9R-BaGeO3 (R-3m) | r2SCAN meta-GGA | volume: 13.1 Å^3/atom
tiemannite (mercury selenide) | GGA-PBEsol | volume: 28.8 Å^3/atom; vs measured: volume = 27.98 Å³/atom (diffraction)
SrCuGe (P213) | PET-MAD-S 1.6 (machine-learned potential) | volume: 23.1 Å^3/atom
hexagonal Sr3Pt (P6322, No. 182) | HSE06 hybrid DFT | volume: 42.9 Å^3/atom
triclinic Ca2MoN3 (P-1, No. 2) | r²SCAN+D3(BJ) | volume: 14.8 Å^3/atom
monoclinic Hf2Nb4C3 (C2/m, No. 12) | r2SCAN meta-GGA | volume: 14.7 Å^3/atom
orthorhombic BaSr2InGaSn2 (Imm2, No. 44) | MACE-MPA-0 (machine-learned potential) | volume: 34.1 Å^3/atom
Ge2O3 (R-3) | r²SCAN+rVV10 | volume: 13.1 Å^3/atom
tetragonal FePt4Ni3 (I4/mmm, No. 139) | PET-OMat-S (machine-learned potential) | volume: 13.4 Å^3/atom
tetragonal Sr4SbTe2Cl (I4/mmm, No. 139) | SevenNet-0 (machine-learned potential) | volume: 37.0 Å^3/atom
tetragonal Mg4Sc6HfZr (I4/mmm, No. 139) | r2SCAN meta-GGA | volume: 23.5 Å^3/atom
Pt2Co3NiCu6 (Cm) | r2SCAN meta-GGA | volume: 12.2 Å^3/atom
monoclinic Au4AgGa (P2/m, No. 10) | HSE06 hybrid DFT | volume: 17.3 Å^3/atom
tetragonal Zr2Ga (I4/mcm, No. 140) | r2SCAN meta-GGA | volume: 20.4 Å^3/atom; vs measured: volume = 20.39 Å³/atom (diffraction)
tetragonal WFe5Al4 (P4/mmm, No. 123) | PET-OMat-S (machine-learned potential) | volume: 12.2 Å^3/atom
monoclinic Pt4SSe4Te3 (Pm, No. 6) | BEEF-vdW | volume: 24.4 Å^3/atom